## Ba<sub>5</sub>RaAs<sub>3</sub>I<sub>3</sub> in #8
DFT-PBEsol results
V/N: 40.8 A^3/atom

## LuPtP in #187
PET-OMAD-S (machine-learned potential) results
V/N: 17.9 A^3/atom

## RuLiO<sub>3</sub> in #47
MACE-MPA-0 (machine-learned potential) results
V/N: 11.8 A^3/atom

## L12 MnNi3 in Pm-3m
HSE12s results
V/N: 12.1 A^3/atom
measured: volume = 11.60 Å³/atom (diffraction)

## In<sub>4</sub>GeO<sub>8</sub> in #12
DFT-r2SCAN results
V/N: 13.3 A^3/atom

## FeGa in Cmcm
MACE-MPA-0 (machine-learned potential) results
remark: not the ground state; doubtful: it relaxed to a cell whose proportions differ from the given one's by over 8%
V/N: 13.4 A^3/atom
measured: FeGa (R-3m): volume = 13.33 Å³/atom (diffraction)

## BeZn<sub>3</sub>Te<sub>2</sub>S<sub>2</sub> in #5
MACE-MPA-0 (machine-learned potential) results
V/N: 22.9 A^3/atom

## MgSnO<sub>3</sub> in #12
DFT-r2SCAN results
V/N: 11.8 A^3/atom